Simulation summary

With PET-OMAD-S (machine-learned potential), we obtain for GeSiO₄ (P2₁/c) (under uniaxial strain of +1.5% in the [001] direction) a volume per atom of 8.7 A^3/atom.
With rSCAN, we obtain for CuInSe2 (P-4m2) (+1% biaxial strain in the (001) plane) a volume per atom of 24.7 A^3/atom. As measured, unstrained CuInSe2 (I-42d) has a volume of 24.29 Å³/atom (diffraction).
With PET-MAD-S 1.6 (machine-learned potential), we obtain for cubic Lu₂O₃ a volume per atom of 13.8 A^3/atom. Measurements on it find a volume of 14.04 Å³/atom (diffraction).
Calculations on SnSiO₄ (Cmmm) with DFT-LDA yield a volume per atom of 9.7 A^3/atom.
Calculations on Sc₃YIn₂N₆ (C2/m) with PET-OMAD-S (machine-learned potential) yield a volume per atom of 12.2 A^3/atom.
Calculations on HfTi₂SiO₈ (Pmmm) (2.5 GPa) with GGA-PBE yield a volume per atom of 10.5 A^3/atom.
Calculations on Cu₂CdSiO₄ (P-3m1) with SevenNet-l3i5 (machine-learned potential) yield a volume per atom of 12.2 A^3/atom.
Calculations on tetragonal HfO₂ with PET-OMAD-S (machine-learned potential) yield a volume per atom of 10.9 A^3/atom. In the lab, HfO2 (P21/c) shows a volume of 11.53 Å³/atom (diffraction).
Calculations on ZnIn₂Se₂Te₂ (C2) with GGA-PBE yield a volume per atom of 32.2 A^3/atom.
Calculations on Hf₃ScTi₄Si₈ (Pm) with GGA-PBEsol yield a volume per atom of 15.7 A^3/atom.
With PET-MAD-S 1.6 (machine-learned potential), we obtain for cubic CaZrO3 (Pm-3m) a volume per atom of 13.9 A^3/atom. As measured, it has a volume of 12.99 Å³/atom (diffraction).
Calculations on LaAl₂Pb₂ (P-3m1) with GGA-PBE yield a volume per atom of 29.0 A^3/atom.
With GGA-PBEsol, we obtain for CdZn3O4 (Pm) a volume per atom of 12.9 A^3/atom.
Calculations on AgTe (F-43m) with DFT-LDA yield a volume per atom of 28.5 A^3/atom. When AgTe (Pnma) is measured, the volume is 25.74 Å³/atom (diffraction).
With GGA-PBE, we obtain for Mg₂HgZnO₄ (P4mm) (P4mm ordered phase, 29% dissimilar pairs) a volume per atom of 11.8 A^3/atom.
With PBE+U, we obtain for KAgVO₃ (Cmcm) a volume per atom of 15.8 A^3/atom.